With rev-vdW-DF2, we obtain for ordered WS<sub>1.5</sub>Te<sub>0.5</sub> (R3m) an arithmetic mean of the Voigt and Reuss shear moduli of 38.04 GPa, a Young's modulus E in the Hill approximation of 92.73 GPa, a C<sub>11</sub> of 214.5 GPa, a C<sub>12</sub> of 44.53 GPa, a C<sub>13</sub> of 14.18 GPa and a C<sub>33</sub> of 48.53 GPa.
Calculations on Cu<sub>4</sub>Al<sub>3</sub> (R3m) with PET-OMat-S (machine-learned potential) yield an arithmetic mean of the Voigt and Reuss shear moduli of 45.10 GPa, a Young's modulus E in the Hill approximation of 119.5 GPa, a C<sub>11</sub> of 159.7 GPa, a C<sub>12</sub> of 90.07 GPa, a C<sub>13</sub> of 77.17 GPa and a C<sub>33</sub> of 218.4 GPa.
Calculations on ordered Al<sub>0.75</sub>Ga<sub>0.25</sub>As (P-43m) with PET-MAD-S 1.6 (machine-learned potential) yield an arithmetic mean of the Voigt and Reuss shear moduli of 39.88 GPa, a Young's modulus E in the Hill approximation of 99.79 GPa, a C<sub>11</sub> of 102.6 GPa, a C<sub>12</sub> of 48.92 GPa, a C<sub>44</sub> of 51.98 GPa and a Poisson's ratio (Voigt–Reuss–Hill average) of 0.251.
With PET-MAD-S 1.6 (machine-learned potential), we obtain for MgGePAs (I2<sub>1</sub>2<sub>1</sub>2<sub>1</sub>) an arithmetic mean of the Voigt and Reuss shear moduli of 30.15 GPa, a Young's modulus E in the Hill approximation of 77.64 GPa, a Γ-point frequency of the computational cell's topmost phonon branch of 359.5 cm-1, a Poisson's ratio (Voigt–Reuss–Hill average) of 0.288, a polycrystalline longitudinal sound velocity of 5.306 km s⁻¹ and a S-wave velocity of the polycrystalline material of 2.897 km s⁻¹.
With PET-MAD-S 1.6 (machine-learned potential), we obtain for La2Cu3Si (P63/mmc) an arithmetic mean of the Voigt and Reuss shear moduli of 32.17 GPa, a Young's modulus E in the Hill approximation of 84.57 GPa, a C<sub>11</sub> of 115.3 GPa, a C<sub>12</sub> of 64.27 GPa, a C<sub>13</sub> of 52.19 GPa and a C<sub>33</sub> of 115.9 GPa.
Calculations on Ti<sub>2</sub>Pd<sub>2</sub>Ag (P4/mbm) with MACE-MPA-0 (machine-learned potential) yield an arithmetic mean of the Voigt and Reuss shear moduli of 36.15 GPa, a Young's modulus E in the Hill approximation of 98.82 GPa, a C<sub>11</sub> of 178.8 GPa, a C<sub>12</sub> of 109.1 GPa, a C<sub>13</sub> of 105.9 GPa and a C<sub>33</sub> of 132.2 GPa.
Calculations on LiCuZnHfS<sub>4</sub> (P222) with SevenNet-0 (machine-learned potential) yield an arithmetic mean of the Voigt and Reuss shear moduli of 16.91 GPa, a Young's modulus E in the Hill approximation of 45.86 GPa, a Γ-point frequency of the computational cell's topmost phonon branch of 368.3 cm-1, a mixing energy relative to Cu<sub>2</sub>ZnHfS<sub>4</sub> and Li<sub>2</sub>ZnHfS<sub>4</sub> in the P-42m structure of -0.486 meV per atom, a Poisson's ratio (Voigt–Reuss–Hill average) of 0.356 and a polycrystalline longitudinal sound velocity of 4.153 km s⁻¹.
With SevenNet-l3i5 (machine-learned potential), we obtain for Y4Ni3PdAs4 (Pmm2) an arithmetic mean of the Voigt and Reuss shear moduli of 38.56 GPa, a Young's modulus E in the Hill approximation of 103.5 GPa, a Γ-point frequency of the computational cell's topmost phonon branch of 270.5 cm-1, a Poisson's ratio (Voigt–Reuss–Hill average) of 0.342, a polycrystalline longitudinal sound velocity of 4.862 km s⁻¹ and a S-wave velocity of the polycrystalline material of 2.380 km s⁻¹.
With PBEsol, we obtain for ordered Ba<sub>0.75</sub>Sr<sub>0.25</sub>Se<sub>0.75</sub>Te<sub>0.25</sub> (Pmmm) an arithmetic mean of the Voigt and Reuss shear moduli of 22.29 GPa, a Young's modulus E in the Hill approximation of 56.12 GPa, a mixing energy relative to Ba<sub>4</sub>Se<sub>3</sub>Te and Sr<sub>4</sub>Se<sub>3</sub>Te in the Pmmm structure of 12.85 meV per atom, a Poisson's ratio (Voigt–Reuss–Hill average) of 0.259, a polycrystalline longitudinal sound velocity of 3.688 km s⁻¹ and a S-wave velocity of the polycrystalline material of 2.103 km s⁻¹.
Calculations on FeIr<sub>2</sub>Pd (R-3m) with SevenNet-l3i5 (machine-learned potential) yield an arithmetic mean of the Voigt and Reuss shear moduli of 83.86 GPa, a Young's modulus E in the Hill approximation of 227.0 GPa, a C<sub>11</sub> of 484.8 GPa, a C<sub>12</sub> of 240.4 GPa, a C<sub>13</sub> of 151.2 GPa and a C<sub>33</sub> of 339.6 GPa.
With PET-MAD-S 1.6 (machine-learned potential), we obtain for Pd3Ag2Hg2 (C2/c) an arithmetic mean of the Voigt and Reuss shear moduli of 31.05 GPa, a Young's modulus E in the Hill approximation of 85.57 GPa, a Γ-point frequency of the computational cell's topmost phonon branch of 172.5 cm-1, a Poisson's ratio (Voigt–Reuss–Hill average) of 0.378, a polycrystalline longitudinal sound velocity of 3.494 km s⁻¹ and a S-wave velocity of the polycrystalline material of 1.548 km s⁻¹.
With PET-OMAD-S (machine-learned potential), we obtain for ordered Cd<sub>0.5</sub>Hg<sub>0.5</sub>S<sub>0.5</sub>Se<sub>0.5</sub> (P3m1) an arithmetic mean of the Voigt and Reuss shear moduli of 14.26 GPa, a Young's modulus E in the Hill approximation of 39.30 GPa, a C<sub>11</sub> of 73.38 GPa, a C<sub>12</sub> of 47.22 GPa, a C<sub>13</sub> of 39.12 GPa and a C<sub>33</sub> of 85.13 GPa.
With PBEsol, we obtain for rhombohedral barium titanium oxide (remark: doubtful: two programs disagree under PBEsol) an arithmetic mean of the Voigt and Reuss shear moduli of 58.75 GPa, a Young's modulus E in the Hill approximation of 152.0 GPa, a Poisson's ratio (Voigt–Reuss–Hill average) of 0.294, a polycrystalline longitudinal sound velocity of 5.741 km s⁻¹, a S-wave velocity of the polycrystalline material of 3.103 km s⁻¹ and an elastic-constant Debye temperature T<sub>D</sub> of 442.0 K. Experimentally, BaTiO3 (P4mm) has a Young's modulus of 110 GPa, a longitudinal speed of sound of 5.5 km/s (sample density 5.6 g/cm3) and a transverse speed of sound of 2.9 km/s. Experimentally, BaTiO3 (tetragonal, P4mm) has a shear modulus of 67 GPa (polycrystal, 293 K, isotropic average from single-crystal data) and a Poisson's ratio of 0.332 (293 K, polycrystal average from single-crystal data).
With PET-MAD-S 1.6 (machine-learned potential), we obtain for ordered PdSnTe<sub>3.5</sub>Se<sub>0.5</sub> (P1) an arithmetic mean of the Voigt and Reuss shear moduli of 6.36 GPa, a Young's modulus E in the Hill approximation of 17.60 GPa, a Γ-point frequency of the computational cell's topmost phonon branch of 184.8 cm-1, a Poisson's ratio (Voigt–Reuss–Hill average) of 0.384, a polycrystalline longitudinal sound velocity of 2.265 km s⁻¹ and a S-wave velocity of the polycrystalline material of 0.982 km s⁻¹.
Calculations on TaMo<sub>2</sub>C<sub>2</sub> (P4/mbm) with PET-MAD-S 1.6 (machine-learned potential) yield an arithmetic mean of the Voigt and Reuss shear moduli of 91.64 GPa, a Young's modulus E in the Hill approximation of 248.1 GPa, a C<sub>11</sub> of 406.0 GPa, a C<sub>12</sub> of 327.4 GPa, a C<sub>13</sub> of 155.8 GPa and a C<sub>33</sub> of 467.2 GPa.
Calculations on V5Ru2Fe (I4/mmm) with SevenNet-0 (machine-learned potential) yield an arithmetic mean of the Voigt and Reuss shear moduli of 48.57 GPa, a Young's modulus E in the Hill approximation of 134.6 GPa, a C<sub>11</sub> of 258.3 GPa, a C<sub>12</sub> of 145.2 GPa, a C<sub>13</sub> of 176.8 GPa and a C<sub>33</sub> of 261.9 GPa.
Calculations on SrZn2F6 (P-31m) with SevenNet-0 (machine-learned potential) yield an arithmetic mean of the Voigt and Reuss shear moduli of 24.57 GPa, a Young's modulus E in the Hill approximation of 66.04 GPa, a C<sub>11</sub> of 107.5 GPa, a C<sub>12</sub> of 60.54 GPa, a C<sub>13</sub> of 55.78 GPa and a C<sub>33</sub> of 83.34 GPa.
With MACE-MPA-0 (machine-learned potential), we obtain for ordered Hf<sub>2</sub>TiSi<sub>0.5</sub>Ge<sub>1.5</sub> (Cm) an arithmetic mean of the Voigt and Reuss shear moduli of 67.55 GPa, a Young's modulus E in the Hill approximation of 174.1 GPa, a Γ-point frequency of the computational cell's topmost phonon branch of 390.7 cm-1, a mixing energy relative to Hf<sub>2</sub>TiSi<sub>2</sub> and Hf<sub>2</sub>TiGe<sub>2</sub> in the C2/m structure of -9.189 meV per atom, a Poisson's ratio (Voigt–Reuss–Hill average) of 0.288 and a polycrystalline longitudinal sound velocity of 4.825 km s⁻¹.
Calculations on Ba<sub>8</sub>SbAs<sub>3</sub>H<sub>4</sub> (I4mm) with PET-MAD-S 1.6 (machine-learned potential) yield an arithmetic mean of the Voigt and Reuss shear moduli of 18.78 GPa, a Young's modulus E in the Hill approximation of 47.60 GPa, a Γ-point frequency of the computational cell's topmost phonon branch of 948.9 cm-1, a mixing energy relative to Ba<sub>2</sub>SbH and Ba<sub>2</sub>AsH in the P4/nmm structure of 5.808 meV per atom, a Poisson's ratio (Voigt–Reuss–Hill average) of 0.268 and a polycrystalline longitudinal sound velocity of 3.418 km s⁻¹.
With PET-OMat-S (machine-learned potential), we obtain for ordered NaIn<sub>0.5</sub>Ga<sub>0.5</sub>Se<sub>2</sub> (I-4) an arithmetic mean of the Voigt and Reuss shear moduli of 9.33 GPa, a Young's modulus E in the Hill approximation of 25.11 GPa, a C<sub>11</sub> of 48.14 GPa, a C<sub>12</sub> of 22.07 GPa, a C<sub>13</sub> of 24.12 GPa and a C<sub>33</sub> of 25.17 GPa.
With MACE-MPA-0 (machine-learned potential), we obtain for Sc<sub>3</sub>HfTiN<sub>4</sub> (C2/m) an arithmetic mean of the Voigt and Reuss shear moduli of 78.13 GPa, a Young's modulus E in the Hill approximation of 201.6 GPa, a Γ-point frequency of the computational cell's topmost phonon branch of 583.8 cm-1, a mixing energy relative to Sc<sub>3</sub>Hf<sub>2</sub>N<sub>4</sub> and Sc<sub>3</sub>Ti<sub>2</sub>N<sub>4</sub> in the R-3m structure of 3.885 meV per atom, a Poisson's ratio (Voigt–Reuss–Hill average) of 0.290 and a polycrystalline longitudinal sound velocity of 6.552 km s⁻¹.
Calculations on beryllium telluride (F-43m) with MACE-MPA-0 (machine-learned potential) yield an arithmetic mean of the Voigt and Reuss shear moduli of 37.83 GPa, a Young's modulus E in the Hill approximation of 95.21 GPa, a C<sub>11</sub> of 97.60 GPa, a C<sub>12</sub> of 49.72 GPa, a C<sub>44</sub> of 51.41 GPa and a Poisson's ratio (Voigt–Reuss–Hill average) of 0.258. When BeTe (F-43m) is measured, the C11 is 89 GPa (film, Raman frequencies of folded acoustic phonons).
Calculations on La<sub>2</sub>YIn<sub>3</sub>Se<sub>6</sub> (C2/m) with PBEsol yield an arithmetic mean of the Voigt and Reuss shear moduli of 21.12 GPa, a Young's modulus E in the Hill approximation of 53.77 GPa, a mixing energy relative to YInSe<sub>2</sub> and LaInSe<sub>2</sub> in the R-3m structure of 3.499 meV per atom, a Poisson's ratio (Voigt–Reuss–Hill average) of 0.273, a polycrystalline longitudinal sound velocity of 3.471 km s⁻¹ and a S-wave velocity of the polycrystalline material of 1.940 km s⁻¹.
Calculations on Ti2Mo6Al (C2/m) with MACE-MPA-0 (machine-learned potential) yield an arithmetic mean of the Voigt and Reuss shear moduli of 81.52 GPa, a Young's modulus E in the Hill approximation of 218.1 GPa, a Poisson's ratio (Voigt–Reuss–Hill average) of 0.338, a polycrystalline longitudinal sound velocity of 6.377 km s⁻¹, a S-wave velocity of the polycrystalline material of 3.158 km s⁻¹ and an elastic-constant Debye temperature T<sub>D</sub> of 420.9 K.